- hexagonal ZrMo₂N₃ (P6₃22): DFT (LDA) lowest zone-center optical phonon frequency (negative if imaginary) 126.9 1/cm
- orthorhombic BaPbTi₂O₆ (Amm2): DFT (PBE) (remark: doubtful) directionally averaged hole effective mass (harmonic mean) 1.528 m_e
- trigonal CuZnO₂ (P3m1): PBE+U (remark: doubtful: it includes the strain energy of another functional's geometry) energy relative to the R3m phase -0.27 meV per atom
- tetragonal B₄SbAs₂P (P4̄2m): PET-OMat-S (machine-learned potential) (remark: without LO-TO splitting) maximum zone-center phonon frequency (no LO-TO splitting) 753 1/cm
- monoclinic Pb₃ZrTi₂O₉ (Pm), +1% biaxial strain in the (010) plane: DFT (PBEsol) lattice constant a 5.846 Å, lattice parameter b 3.936 Å, c 9.025 Å, density 7.903 g/cm3, ⟨d_NN⟩ 2.020 Å, shortest center-to-vertex distance in the Ti coordination polyhedron 1.746 Å
- rhombohedral BiIn₂GaO₆ (R3): DFT (PBEsol) directionally averaged hole effective mass (harmonic mean) 1.961 m_e
- tetragonal tungstic oxide (WO₃) (P4̄2₁m): revPBE E_f -2.12 eV/atom [measured: WO3 (monoclinic, P21/c): formation enthalpy -842.7 kJ/mol (298 K)]
- Y2InN3 (P-3m1): DFT (r2SCAN) low-frequency dielectric constant 40.2
- monoclinic Na₃Cr₃GeO₈ (P2/m), -1% uniaxial strain along [010]: PET-OMat-S (machine-learned potential) average volume per atom 11.3 Å³ per atom
- TiFeSb (F-43m): SevenNet-0 (machine-learned potential) bulk modulus 131 GPa
- PbCl2-type barium iodide, +2.25% uniaxial strain along [100]: DFT (PBE) strain-induced change in total energy 1.323 meV per atom, uniaxial stress σ (positive in tension) 0.428 GPa
- tetragonal In₂Ca₂AsSb (P4mm): hybrid DFT (HSE06) (remark: doubtful: the step to a band edge, which was taken from another method's bands, may not hold here) calculated electronic band gap 0.25 eV
- Sn3Si7C2 (P3m1), at 2 GPa: DFT (PBEsol) volumetric strain -2.537 %
- monoclinic RbAu₃S₂ (C2/m), -1.5% uniaxial strain along [010]: DFT (r2SCAN) average volume per atom 27.8 Å³ per atom
- tetragonal Li₂SnPbI₆ (P4/mmm): DFT (PBEsol) directionally averaged hole effective mass (harmonic mean) 0.050 m_e
- Li2GeMoO6 (R-3): optB88-vdW average volume per atom 9.9 Å³ per atom
- tetragonal Hf₂TiNb₂N₅ (I4mm): DFT (PBE) DOS near E_F (about ±0.2 eV) 0.368 states/eV per atom
- monoclinic NaLiAs₂Se₄ (Cm), -1% uniaxial strain along [010]: DFT (PBEsol) (remark: doubtful) conduction-band effective mass 0.12 m_e
- trigonal PbZn₅STe₅ (P3m1): DFT (LDA) calculated electronic band gap 0.26 eV
- tetragonal ZrSi₅N₈ (I4̄): DFT (PBE) low-frequency dielectric constant 12.9
- tetragonal Sr₂Fe₂OS₂F₂ (I4/mmm), +2% uniaxial strain along [100]: DFT (PBE) net spin moment 0.87 Bohr magnetons per atom
- tetragonal BaFe₂HfO₆ (P4/mmm): DFT (PBE) average volume per atom 11.1 Å³ per atom
- ScTaO4 (Cmc21), -1.5% uniaxial strain along [010]: DFT (r2SCAN) lattice constant a 3.753 Å, lattice parameter b 15.41 Å, c 5.231 Å, density 6.366 g/cm3, ⟨d_NN⟩ 1.959 Å, shortest center-to-vertex distance in the Sc coordination polyhedron 2.081 Å
- ZnSc2SiO6 (I4/m), at 4 GPa: DFT (PBE) calculated minimum direct band gap 2.152 eV
- AsP, atomically thin sheet, +0.75% biaxial strain in its plane: PBE+D3 calculated electronic band gap 0.73 eV
- Ta2O5 (Cmmm): MACE-MPA-0 (machine-learned potential) average volume per atom 14.2 Å³ per atom [measured: Ta2O5 (Pmmm): volume 12.73 Å³/atom (diffraction)]
- cubic Sr₂HfSnO₆ (Fm3̄m): hybrid DFT (HSE06) calculated minimum direct band gap 5.807 eV
- CoSn (Pm-3m): DFT (LDA) second-order elastic constant C11 212.9 GPa, second-order elastic constant C12 137.8 GPa, second-order elastic constant C44 30.88 GPa, Poisson's ratio (Voigt–Reuss–Hill average) 0.404, aggregate compressional wave velocity V_P 4.514 km s⁻¹, transverse acoustic velocity v_T in polycrystalline form 1.811 km s⁻¹
- L10 CoPd, +2% biaxial strain in the (001) plane, other dimensions held: MEAM (force field) strain-induced change in total energy 19.51 meV per atom, mean in-plane normal stress in the tension-positive convention 11.49 GPa
- SnBiSbTe₄, atomically thin sheet, +2% uniaxial strain in its plane, at right angles to a shortest lattice vector: DFT (LDA) electron affinity (EA) 4.80 eV
- tetragonal Ba₂SnGeF₈ (P4mm): r²SCAN+rVV10 lattice constant a 4.270 Å, c 10.61 Å, density 5.306 g/cm3, ⟨d_NN⟩ 2.266 Å
- orthorhombic TiMoO₄F₂ (Pmmm), at 2 GPa: PET-OMAD-S (machine-learned potential) average volume per atom 13.9 Å³ per atom